DFT results

r²SCAN run on Ca3UO6 [P21/c], temperature: 300 finished: lattice thermal conductivity in its best direction at 300 K by the Boltzmann equation in r2SCAN = 1.76 W/(m K), mean lattice thermal conductivity with one isotope of each element at 300 K by the Boltzmann equation in r2SCAN = 1.61 W/(m K), share of the heat-carrying phonons' scattering that is by four-phonon collisions at 300 K by the Boltzmann equation in r2SCAN = 28 %, free path beyond which half of the heat is carried at 300 K by the Boltzmann equation in r2SCAN = 1.8 nm
PET-OMAD, Reuss's bound at 300 K (on a structure that the potential relaxed and DFT didn't) run on NaHgSb [F4̄3m, cubic] finished: Reuss bulk modulus at 300 K by a learned potential = 32 GPa
an independent-particle absorption spectrum (r2SCAN, shifted to HSE06's gap) run on AgNbMoO₆ [P4̄2₁m, tetragonal], gap: HSE06, wavelength: 589, thickness: 500 finished: computed height of the onset of absorption above the band gap = 0.24 eV, refractive index at 589 nm = 2.53, birefringence at 589 nm = 0.088
r2SCAN, from the optical spectrum run on Chevrel phase CaMo₆S₈ finished: plasma energy of the free electrons = 1.58 eV
r2SCAN+rVV10 run on KBiS₂ [P2₁/c, monoclinic] finished: energy of formation = -0.91 eV per atom
HSE06 run on Cu₂ZnSiS₄ [Pmn2₁, orthorhombic] finished: computed band gap = 2.67 eV [lab value: band gap 3.04 eV (orthorhombic, wurtzite-derived)]
G0W0@r2SCAN run on rock-salt YN finished: least direct gap by G0W0 from r2SCAN = 1.57 eV, excess of the least direct gap over the band gap by G0W0 from r2SCAN = 0.45 eV [lab value: smallest direct gap 1.45 eV (powder, optical absorption edge)]
HSE06+D3 run on Cd₅Zr₂S₄Cl₁₀ [P3̄m1, trigonal] finished: computed band gap = 2.31 eV
r2SCAN, with a core hole run on SrCuN [P4₂/mmc, tetragonal], element: Cu finished: mean Cu 2p3/2 binding energy with a core hole = 933.31 eV, range of the Cu 2p3/2 binding energies over the sites = 0.00 eV
Boltzmann equation in r2SCAN run on Cu₂BeSiSe₄ [I4̄, tetragonal], temperature: 300 finished: mean lattice thermal conductivity in r2SCAN at 300 K = 6.8 W/(m K)
r²SCAN run on LaGaSb₂ [I4̄2d, tetragonal] finished: energy of formation = -0.82 eV per atom
r2SCAN with spin-orbit coupling run on Na₂PbSCl₂ [I4/mmm, tetragonal] finished: spin splitting at the valence edge in r2SCAN = 0.000 meV, Rashba coefficient of the valence edge in r2SCAN = 0.00 eV Å, spin splitting at the conduction edge in r2SCAN = 0.000 meV, Rashba coefficient of the conduction edge in r2SCAN = 0.00 eV Å, valley splitting of the valence edge in r2SCAN = 0.000 meV